Calculated properties

## Cs4 H4 S3 Te1 [No. 8], on the lattice of Rb4H4TeS3
HSE results
computed band-gap energy: 2.08 eV

## Al4 Ga1 N5 [No. 82], at 2.5 GPa
RS-DDH results
computed band-gap energy: 5.03 eV

## Bi1 F6 Ni1 Rb1 [No. 143]
optPBE-vdW results
computed band-gap energy: 1.79 eV

## Al1 V4 W1 [No. 123]
r²SCAN+SOC results
computed band-gap energy: 0.00 eV

## Ba2LaTaO6 [C2/m], -1% biaxial strain in the (001) plane
MN12-SX results
computed band-gap energy: 5.19 eV

## Co4 Ge7 Sn1 [No. 215]
GGA-PBEsol results
computed band-gap energy: 0.00 eV

## Cu1 Pb1 Sc1 [No. 216]
r²SCAN results
computed band-gap energy: 0.00 eV

## S2 Se4 Si1 Sn2 [No. 156]
HSE06+D3(BJ) results
computed band-gap energy: 0.81 eV

## La2Cr2O3S2 [I4/mmm]
r²SCAN+rVV10 results
remark: not the ground state
computed band-gap energy: 0.00 eV

## cadmium metastannate [No. 12]
HSE results
computed band-gap energy: 2.36 eV
expt.: CdSnO3 (Pnma): band gap 3.0 eV (powder)

## Pt2Co5NiGe4 [Fmm2]
LDA results
computed band-gap energy: 0.00 eV

## As1 Mg2 P1 Rb2 [No. 99]
HSE results
computed band-gap energy: 2.03 eV

## Al1 Lu1 O8 Ta2 [No. 10], on the lattice of ScAlTa2O8
RS-DDH results
computed band-gap energy: 4.47 eV

## Al1 Cu2 In1 S1 Se3 [No. 1]
HSE12s results
computed band-gap energy: 1.82 eV

## Rh2Sn3Si [Fmm2]
r²SCAN results
computed band-gap energy: 0.00 eV

## carbon disulfide [No. 167]
B3LYP results
computed band-gap energy: 4.20 eV